According to LDA, an atomically thin sheet of B1 N1 O2 (uniaxial ΔL/L0 = +1% along the in-plane direction orthogonal to a shortest lattice vector) (remark: doubtful) has an electron affinity of 7.45 eV.

At the r²SCAN level, Bi1 Na1 S2 (P4/mmm, #123) (at 1 GPa) shows a volume of 22.4 Å³ per atom.

According to PBE, rock-salt PbSe has a volume of 29.9 Å³ per atom. Experiment gives it a volume of 28.45 Å³/atom (120 K, diffraction).

According to r²SCAN, Ga4NPAs2 (R3m) has a formation energy of -0.29 eV per atom.

According to r2SCAN+rVV10, Br2 Pb1 (Cmce, #64) (+1% isotropic strain within the (001) plane) (remark: without LO-TO splitting) has a highest zone-center phonon frequency of 144 cm⁻¹.

At the optB86b-vdW level, Pd1 Pt1 Ru3 Si5 (P4mm, #99) (remark: doubtful: it includes the strain energy of another functional's geometry) shows a formation energy of -0.43 eV per atom.

At the r²SCAN level, α-GeTe (R3m, #160) (at 6 GPa) shows a lowest optical phonon at the zone centre (negative if imaginary) of 83.40 cm⁻¹.

At the PBE level, In2BAlN4 (I-4) shows a calculated smallest direct gap of 1.396 eV.